PET-OMAD-S (machine-learned potential) predicts that HfO₄Pb₂ (I4/mmm) (at 4 gigapascals) has a V/N of 15 Å³/atom.
LDA gives Mg₃Pb₅Se₂Te₆ (Cm) a ΔEf of -0.5 eV per atom.
SCAN gives CdMgZn2Se4 (P-42m) (+0.8% biaxial strain in the (110) plane) a reciprocal of the direction-averaged inverse hole effective mass of 0.328 m_e.
PBE+D3(BJ) gives WSe3 (P4/mbm) (+1.5% biaxial strain in the (001) plane) a lattice strain Δd/d0 of the (001) planes of -0.588 %.
GLLB-SC gives SnHf3Se8 (P-4) a conduction-band effective mass of 0.64 m_e.
PBE predicts that LaPd2Si2 (I4/mmm) has a V/N of 18 Å³/atom.
PBEsol predicts that Si₂TaZr (P2₁/m) has a ΔEf of -0.7 eV per atom.
PBE predicts that BMn₃ (Cmcm) (at the lattice parameters of Re₃B) has a calculated bandgap of 0.0 eV.
PBEsol predicts that HfO₄Sn (Pmmm) (at the lattice parameters of HfTiO₄) has a conduction-band effective mass of 0.36 m_e.
BLYP gives KS₂Sb (C2/c) (shear strain of +3.38% between the [001] and [010] directions) a calculated smallest direct gap of 1.716 eV. Measurements on unstrained KS2Sb (C2/c) find a band gap of 1.67 eV (polycrystal, 300 K, database entry flagged as not calculated).
PBEsol gives BaNi2As2 (C2/m) (-0.8% biaxial strain in the (001) plane) a first-shell Ni bond distance (max.) of 2.378 Å and a lattice strain Δd/d0 of the (001) planes of 0.596 %.
PBEsol predicts that Sb2S (Cmce) (at 4 GPa) has a calculated bandgap of 0.0 eV.
PBEsol gives ordered Ga₀.₅Al₀.₅Sb₀.₂₅P₀.₂₅As₀.₅ (Ama2) a conduction-band effective mass of 0.14 m_e.
PBE gives Fe2RhNi (P4/mmm) (-0.75% uniaxial strain along [001]) a V/N of 13 Å³/atom.
SCAN gives cubic perovskite cesium tin fluoride (remark: doubtful: it includes the strain energy of another functional's geometry) a ΔEf of -2.6 eV per atom.
PBEsol gives ScInAl2S6 (R3) a ΔEf of -1.1 eV per atom.